First-principles data

K4AgCuGeF12 (I4_1md, #109) by r2SCAN+U -> modulus of rigidity (G) 15 GPa, Young's modulus E 39 GPa
Mg2V2Rh5Al (R-3m) by r2SCAN -> average volume per atom 14.0 Å^3/atom
Rb2RuO4 (rubidium ruthenate(VI)) (Pnma, #62) by r2SCAN -> average volume per atom 19.9 Å^3/atom
NiAl3Ge3 (Cmmm, #65) by r2SCAN -> density ρ 4.53 g/cm^3, energy relative to competing phases 90 meV/atom, cohesive energy 4.01 eV/atom, electronic density of states at the Fermi level N(EF) 0.25 per eV per atom
Co2PdAuGe2 (Amm2, #38) by r2SCAN -> highest magnetic moment on any atom 1.63 μ_B, saturation magnetization 0.00 T, absolute value of the spin polarization at EF 0.00 %, ferromagnetic stabilization energy relative to the lowest competing magnetic order -45 meV per magnetic atom
BaCN2 (barium carbodiimide) (I4/mcm, #140) by r2SCAN -> bulk modulus B0 63 GPa [experimental value: bulk modulus = 69 GPa (tetragonal, powder, 300 K, high-pressure synchrotron X-ray diffraction in diamond anvil cell)]
ScWO3 (R-3, #148) by r2SCAN+U -> density ρ 7.70 g/cm^3, energy relative to competing phases 166 meV/atom
Mo3Co2C (P4132) by r2SCAN -> ΔEf 0.06 eV/atom
NaSc3Ti5V6N15 (C2) by r2SCAN -> net spin moment 0.00 Bohr magnetons per atom
LaY2GaO6 (Cm, #8) by r2SCAN -> average volume per atom 14.1 Å^3/atom
Ta2MoS8 (Pban, #50) by HSE06 -> calculated Eg^dir 1.19 eV, calculated band gap with SOC 1.04 eV
Cu3NbS4 (I-4), (100) surface by r2SCAN -> surface energy per unit area 0.56 J/m²
CoFeSe3 (R3c, #161) by r2SCAN+rVV10 -> net spin moment 0.03 Bohr magnetons per atom
HgIn2S4 (Fd-3m) by r2SCAN+rVV10 -> calculated Eg^dir 1.24 eV [experimental value: smallest direct gap = 1.75 eV (optical reflection)]
MoCrRh6 (P-6m2, #187) by r2SCAN -> modulus of rigidity (G) 127 GPa, Young's modulus E 328 GPa
CaAgCoF6 (P2_1/c, #14) by r2SCAN+U -> average volume per atom 13.6 Å^3/atom